First-principles data

crystal  space group  functional  result  observed
monoclinic manganese metavanadate  -  HSE06  calculated least direct gap 2.11 eV  smallest direct gap 1.44 eV (powder, diffuse reflectance)
U3Ir3Zn3H2  P-62m  r²SCAN  formation energy -0.42 eV/atom  -